compound & symmetry & system & theory & average volume per atom [Å3/atom] & measured \\
\hline
h-magnesium monoxide & - & - & PET-MAD-S 1.6 (machine-learned potential) & 11 & MgO (Fm-3m): volume = 9.33 Å³/atom (298 K, diffraction) \\
NaLi$_2$TlI$_4$ & No. 65 & - & DFT-PBEsol & 33 & - \\
YRu$_2$SiP & No. 107 & - & MACE-MPA-0 (machine-learned potential) & 16 & - \\
Al4P3As & P-4m2 & +1.6% uniaxial strain along [100] & DFT-PBEsol & 21 & - \\
La$_6$Ga$_2$NO & No. 225 & - & PET-OMAD-S (machine-learned potential) & 25 & - \\
CdHg$_6$Te$_7$ & No. 160 & - & DFT (r2SCAN) & 35 & - \\
NaLa2AgTe4 & P2/m & - & DFT (r2SCAN) & 33 & - \\
Ba$_3$Hf$_2$PbO$_9$ & No. 164 & - & SevenNet-l3i5 (machine-learned potential) & 15 & - \\
InBSb$_2$ & No. 115 & -1% strain applied along the [100] axis & HSE12s & 25 & - \\
Y$_2$SiS & No. 12 & - & hybrid DFT (HSE06) & 23 & - \\
Ti$_6$PdSb & No. 200 & - & DFT (r2SCAN) & 17 & - \\
Ag$_3$InGa$_2$Te$_6$ & No. 5 & - & SevenNet-0 (machine-learned potential) & 33 & - \\
Ti$_4$MoWC$_4$ & No. 6 & - & hybrid DFT (HSE06) & 11 & - \\
W$_2$Se$_3$Te & No. 156 & (0001) biaxial strain, ε = -1.5% & rVV10 & 22 & - \\
Sr$_2$CuAg$_3$Te$_4$ & No. 21 & - & DFT-PBEsol & 26 & - \\
Sr$_3$VPO$_8$ & No. 160 & under 2.5 GPa pressure & r²SCAN+D3(BJ)-ATM & 13 & - \\
Ag$_3$TlTiS$_4$ & No. 215 & - & DFT (r2SCAN) & 26 & - \\
BaLaCu$_2$Bi$_2$ & No. 164 & - & optPBE-vdW & 29 & - \\
ZrSiGe$_2$O$_8$ & No. 71 & under 5 GPa pressure & rigid-ion Morse (force field) & 10 & - \\
β-TaNO & P21/c & - & DFT (r2SCAN) & 11 & volume = 10.66 Å³/atom (diffraction) \\
MgYAlPb$_2$ & No. 156 & - & hybrid DFT (HSE06) & 27 & - \\
Si$_2$CN$_4$ & No. 41 & -2.4% strain applied along the [100] axis & HISS & 13 & - \\
Sn$_2$SeS$_3$ & No. 166 & - & PBEsol+D3(BJ) & 23 & - \\
V2MoCr & Fm-3m & -0.75% uniaxial strain along [110] & hybrid DFT (HSE06) & 13 & - \\
wurtzite gallium monophosphide & No. 186 & (10-10) biaxial strain, ε = +0.75% & DFT-PBEsol & 20 & unstrained GaP (F-43m): volume = 20.24 Å³/atom (diffraction) \\
ZrVW & No. 74 & - & PET-OMAD-S (machine-learned potential) & 17 & - \\
Ga$_2$SbSe & No. 166 & - & DFT (r2SCAN) & 22 & - \\
Nb$_7$Au & No. 123 & - & AM05 & 18 & - \\
FrAu3S2 & P-3m1 & - & r²SCAN+SOC & 31 & - \\
Ta$_2$PtPd & No. 38 & - & HISS & 16 & - \\
BaPtAu4 & Cmmm & - & DFT (r2SCAN) & 22 & - \\
Bi$_3$InSe$_6$ & No. 160 & - & DFT (LDA) & 26 & - \\